- Zr2Te (Cmcm), -3% biaxial strain in the (010) plane: hybrid DFT (HSE06) atomic volume 21 Å³/atom
- rhombohedral In6GaSb7 (No. 146): DFT (r2SCAN) lattice parameter a 12.14 Å, lattice constant c 11.24 Å, ρ 5.589 g/cm3, mean distance to the closest neighbouring atom 2.773 Å
- hexagonal Hf3GeN2 (No. 194): MACE-MPA-0 (machine-learned potential) (remark: without LO-TO splitting) highest phonon wavenumber at q = 0 (without LO–TO splitting) 428 cm-1
- monoclinic Na2YScTe4 (No. 10): MACE-MPA-0 (machine-learned potential) Voigt–Reuss–Hill shear modulus 18.97 GPa, modulus of elasticity (Hill average) 46.63 GPa, ν_VRH 0.229, polycrystalline longitudinal sound velocity 3.411 km/s, S-wave velocity of the polycrystalline material 2.021 km/s, Debye temperature (elastic) 212.5 K
- CuAlTe2 (I-42d): DFT (PBEsol) harmonic mean of the directional hole effective masses 0.245 m_e
- rhombohedral Cd2InSbO6 (No. 146), uniaxial ε_[0001] = +2.25%, ε⊥ = 0: hybrid DFT (HSE06) calculated direct band gap 2.225 eV, harmonic mean of the directional hole effective masses 2.222 m_e, E(ε) − E(0) 3.627 meV/atom, uniaxial stress (tension positive) 4.436 GPa
- cubic SrTiO3 (No. 221), under biaxial strain of +1.2% in the (111) plane: DFT (PBEsol) atomic volume 12 Å³/atom; vs measured: unstrained SrTiO3 (Pm-3m): volume 11.85 Å³/atom (diffraction)
- orthorhombic Si2CP4 (No. 41): PET-OMat-S (machine-learned potential) atomic volume 21 Å³/atom
- Pb2Hg3SSe4 (R3m): BEEF-vdW E_form -0.3 eV/atom
- rhombohedral V2Co3NiSi6 (No. 160): DFT (PBEsol) E_form -0.4 eV/atom
- hexagonal CsScS2 (No. 194), P = 2 GPa: DD-RSH-CAM calculated direct band gap 4.186 eV
- Ag6Ge2O7 (P21), -1% uniaxial strain along [001]: DFT (PBEsol) atomic volume 14 Å³/atom; vs measured: unstrained Ag6Ge2O7 (P21): volume 14.50 Å³/atom (diffraction)
- tetragonal Y3Pd2Al (No. 123): DFT (PBEsol) E_form -0.7 eV/atom
- tetragonal HfPdAu (No. 107): DFT (PBEsol) frequency of the lowest Γ-point optical mode (negative values denote imaginary frequencies) 121.8 cm-1
- Fe4Pt4Ni (I4/mmm), at 4 GPa: PET-OMat-S (machine-learned potential) atomic volume 13 Å³/atom
- tetragonal ZrNbSi2Bi2 (No. 99), -2.4% [001] uniaxial strain: DFT (PBEsol) atomic volume 20 Å³/atom